DFT results

| Formula | Symmetry | Case | Functional | Remark | Result | measured |
|---|---|---|---|---|---|---|
| yttrium copper silicide (YCuSi) | P-6m2, no. 187 | (11-20) facet, 16.3 Å slab | TM | doubtful: it includes the strain energy of another functional's geometry | surface energy 1.9 J/m² | - |
| PbSbO2I | Cmcm, no. 63 | (100) facet, 5.7 Å slab | r2SCAN | - | ionization potential 6.4 eV | - |
| Ti-Ru-Al compound TiRuAl2 | F-43m, no. 216 | - | HSE06 | - | calculated widest gap near the Fermi level 0.870 eV; calculated gap between filled and empty levels 0.870 eV | - |
| thortveitite-type Ca2As2O7 | - | - | HSE06 | - | shortest distance between two atoms 1.663 Å | - |
| Mg-Ti-Zn compound MgTiZn2 | Fm-3m, no. 225 | - | PBEsol+DMFT | - | calculated band gap 0.0 eV | - |
| MoSi2C3 | P63mc, no. 186 | neutral vacancy on the C sublattice (V_C) (next to 4 Si), periodic cell with 48 atoms | PBEsol | - | density of states within about 0.4 eV of the Fermi level 0.333 states/eV per atom | - |
| Hf-Zr-Al compound HfZr12Al3 | P4/mmm, no. 123 | neutral vacancy on the Zr sublattice (V_Zr) (site 5 of 5), relative to the pure elements, supercell of 32 atoms | PBEsol | - | formation energy 2.3 eV | - |
| Y-Cu-Al compound Y3Cu2Al | P4/mmm, no. 123 | neutral vacancy on the Y sublattice (V_Y) (14-fold site), periodic cell with 24 atoms | r2SCAN | - | mean outward shift of the defect site's first shell of neighbours -0.069 Å; largest shift of a host atom 0.604 Å | - |
| Cu3PS2Se2 | Pmn21, no. 31 | I substituting for Se (I_Se) (site 1 of 2), 1/8 substitution | SevenNet-l3i5 (machine-learned potential) | - | substitution energy 0.4 eV | - |
| alpha-SnO | - | - | rev-vdW-DF2 | - | volume 18 Å³ per atom | volume 17.48 Å³/atom (diffraction) |
| zirconium nitride (Zr3N) | R-3c, no. 167 | - | r2SCAN | - | volume 18 Å³ per atom | - |
| ZrW2CrMo2N6 | P312, no. 149 | - | MACE-MPA-0 (machine-learned potential) | - | bulk modulus 321 GPa | - |